r²SCAN gives Yb2Cu2In (space group P4/mbm, No. 127) an atomic volume of 20.9 Å³/atom.
r²SCAN gives KAuH2 (space group R-3m) an atomic volume of 21.5 Å³/atom.
r²SCAN gives PrNiAs2 (space group I-4m2) an atomic volume of 20.0 Å³/atom.
HSE06+D3 predicts that dicesium oxide (space group P-3m1, No. 164) has an atomic volume of 31.1 Å³/atom. Experiment gives Cs2O (R-3m) a volume of 33.10 Å³/atom (diffraction).
r²SCAN gives LuCo2Tl (space group Pmma, No. 51) an atomic volume of 17.8 Å³/atom.
r²SCAN predicts that NaYTiO4 (space group Pnma) has an atomic volume of 14.2 Å³/atom.
r²SCAN predicts that Ba4IrPt3 (space group P-3m1, No. 164) has an atomic volume of 30.2 Å³/atom.
r²SCAN predicts that HfSi2PoO8 (space group I-4, No. 82) has an atomic volume of 10.4 Å³/atom.
r2SCAN+rVV10 predicts that pucherite (bismuth vanadium tetraoxide) has an atomic volume of 13.1 Å³/atom. In experiments on BiVO4 (Pbcn), the volume is 13.44 Å³/atom (diffraction).
r²SCAN predicts that Ba3Cu6Sn2Sb4 (space group I4/mmm, No. 139) has an atomic volume of 23.6 Å³/atom.
r2SCAN+rVV10 predicts that CaRuSiH (space group P4/nmm, No. 129) has an atomic volume of 16.2 Å³/atom.
optB86b-vdW gives ZrSnSe4 (space group P2/m, No. 10) an atomic volume of 25.9 Å³/atom.
r2SCAN+rVV10 predicts that CsRaBaPt (space group P3m1) has an atomic volume of 57.0 Å³/atom.
r²SCAN predicts that ZrV2Ru5Ge2 (space group R-3m, No. 166) has an atomic volume of 14.1 Å³/atom.
GGA-PBE gives HgTaS2 (space group P-6m2) an atomic volume of 23.9 Å³/atom.
r²SCAN gives carbon dioxide (space group I-42d, No. 122) an atomic volume of 7.6 Å³/atom. Measurements on CO2 (Pa-3) find a volume of 14.82 Å³/atom (150 K, diffraction).